Computed values

MnP-type FeP
functional: PET-OMat-S (machine-learned potential)
atomic volume: 11.3 Å3/atom
observed: volume = 11.80 Å³/atom (diffraction)

trigonal Y2Ga5BN8 (space group P3m1, no. 156), at 9 GPa
functional: HSE06@PBE
calculated bandgap: 2.53 eV

zinc-blende AlN
functional: PET-MAD-S 1.6 (machine-learned potential)
remark: doubtful: it includes the strain energy of another functional's geometry
enthalpy of formation: -1.63 eV atom⁻¹
observed: AlN (hexagonal, P63mc): formation enthalpy = -318 kJ/mol, or -1.65 eV/atom (298.15 K)

monoclinic ordered Ge0.25Si0.75O2 (space group C2, no. 5), ε_[100] = -2.4%, uniaxial
functional: PBEsol
cell parameter a: 6.909 angstrom
lattice parameter b: 7.094 angstrom
c: 6.971 angstrom
volumetric mass density: 2.769 g/cc
average nearest-neighbor distance: 1.645 angstrom
shortest O–X distance (X in the first shell): 1.630 angstrom

orthorhombic HfSi (space group Cmmm, no. 65)
functional: PBEsol
volumetric mass density: 10.13 g/cc
average nearest-neighbor distance: 2.720 angstrom
cell parameter a: 3.868 angstrom
lattice parameter b: 4.580 angstrom
c: 3.824 angstrom
average of the 12 shortest interatomic distances from the Hf site: 2.900 angstrom
observed: HfSi (FeB type, Pnma): density = 10.27 g/cm³

KBaH3 (space group Pm-3m)
functional: vdW-DF-cx
enthalpy of formation: -0.26 eV atom⁻¹

tetragonal Ba2ScNbO6 (space group P4/mmm, no. 123)
functional: BLYP
remark: doubtful: it includes the strain energy of another functional's geometry
enthalpy of formation: -3.16 eV atom⁻¹

1T-CoTe2
functional: r2SCAN+rVV10
calculated bandgap: 0.00 eV
observed: CoTe2 (Pnnm): band gap = 0 eV (a metal, no gap)

hexagonal Au2In (space group P6_3/mmc, no. 194)
functional: PBE
remark: without LO-TO splitting
maximum zone-center phonon frequency (no LO-TO splitting): 153 cm-1

tetragonal ThPt2Si2 (space group P4/nmm, no. 129), ε_biax = -3% in the (001) plane, all other strains zero
functional: PBEsol
lowest Γ-point phonon frequency excluding acoustic modes (imaginary reported as negative): 84.45 cm-1

orthorhombic TaV2CN2 (space group Amm2, no. 38), (001) biaxial strain, ε = -1.6%
functional: PBE
mean density of states in a window of roughly ±0.2 eV centred on E_F: 0.592 states/eV per atom
strain energy: 11.78 meV/atom
average of the two in-plane principal stresses (tension taken as positive): -12.31 GPa

ZrGe3Si2N8 (space group C2), +1.5% biaxial strain in the (001) plane
functional: PBEsol
strain energy: 5.341 meV/atom
average of the two in-plane principal stresses (tension taken as positive): 5.076 GPa

cubic NaScZr2O6 (space group Fm-3m, no. 225)
functional: MACE-MPA-0 (machine-learned potential)
lowest Γ-point phonon frequency excluding acoustic modes (imaginary reported as negative): -319.0 cm-1

defect chalcopyrite CdIn2Te4, uniaxial strain ∥ [001]: +1.6%, transverse dimensions constant
functional: PBEsol
orientationally averaged effective hole mass (harmonic average): 0.172 mₑ
strain energy: 1.065 meV/atom
uniaxial stress (tension positive): 0.611 GPa

rhombohedral ordered AlP0.5Sb0.5 (space group R3m, no. 160), (0001) biaxial strain, ε = +0.8%
functional: PBE
strain energy: 1.347 meV/atom
average of the two in-plane principal stresses (tension taken as positive): 1.048 GPa

KLaRu2S6 (space group P4/mmm)
functional: MACE-MPA-0 (machine-learned potential)
atomic volume: 20.7 Å3/atom

hexagonal AuInTe2 (space group P-6m2, no. 187), fixed AuGaTe2 cell
functional: PBE+D3(BJ)
remark: doubtful: the cells may differ in a second way, such as a distortion that only some of them made, so their differences needn't come from the stated change
mean density of states in a window of roughly ±0.4 eV centred on E_F: 0.428 states/eV per atom

In2GaAlN4 (space group Cm), +1.5% uniaxial strain along [100], other dimensions held
functional: PBEsol
average nearest-neighbor distance: 1.975 angstrom
shortest Al–X distance (X in the first shell): 1.878 angstrom
distance from Al to its farthest first-shell neighbor: 1.983 angstrom

MgZn3Se4 (space group Cm)
functional: PBE+D3
m_e*: 0.11 mₑ

monoclinic HfNb2N3 (space group C2/m, no. 12)
functional: PBE
mean density of states in a window of roughly ±0.4 eV centred on E_F: 0.315 states/eV per atom

CuRh2O4 (space group Fd-3m), at 9 GPa
functional: PW91+U
remark: doubtful: the average over energy may be far from the value at the Fermi level itself, and can even change the other way
mean density of states in a window of roughly ±0.4 eV centred on E_F: 0.628 states/eV per atom
degree of spin polarisation around E_F: -29.37 %

tetragonal ordered PbHf0.5Zr0.5O3 (space group P4/mmm, no. 123), at 8 GPa
functional: LDA
remark: without LO-TO splitting
maximum zone-center phonon frequency (no LO-TO splitting): 843 cm-1

luzonite Al0.25Ga0.75As
functional: PBEsol
lowest Γ-point phonon frequency excluding acoustic modes (imaginary reported as negative): 70.11 cm-1

Mg3Cu5 (space group C222), +1% uniaxial strain along [001]
functional: EAM (force field)
atomic volume: 16.1 Å3/atom